DFT results

| compound | symmetry | method | result | experiment |
|---|---|---|---|---|
| paratellurite (TeO2) | - | HSE | computed lowest direct bandgap 4.26 eV; computed SOC-corrected band gap 4.09 eV | smallest direct gap = 3.79 eV (alpha-TeO2 (paratellurite), powder, diffuse reflectance spectroscopy), optical gap = 3.75 eV (α) |
| monoclinic Hg2Sb4O5Br4 | C2/c | HSE | computed lowest direct bandgap 3.10 eV | - |
| rhombohedral CaGa2As2O7 | R32 | HSE | computed lowest direct bandgap 5.48 eV; density 3.98 g/cc; energy above the lowest-energy combination of other phases 7 meV atom⁻¹ | - |
| tetragonal In2TeSe2 | I41md | GGA-PBEsol | computed lowest direct bandgap 1.29 eV | - |
| KBaInSb2 | Ima2 | HSE | computed lowest direct bandgap 1.27 eV; density 4.55 g/cc; energy above the lowest-energy combination of other phases 8 meV atom⁻¹ | - |
| orthorhombic BiSeCl | Pnma | HSE | computed lowest direct bandgap 2.54 eV | - |
| monoclinic TcAlSi | C2/m | HSE | computed lowest direct bandgap 1.72 eV | - |
| monoclinic CsAsO2 | P21 | HSE | computed lowest direct bandgap 4.80 eV | - |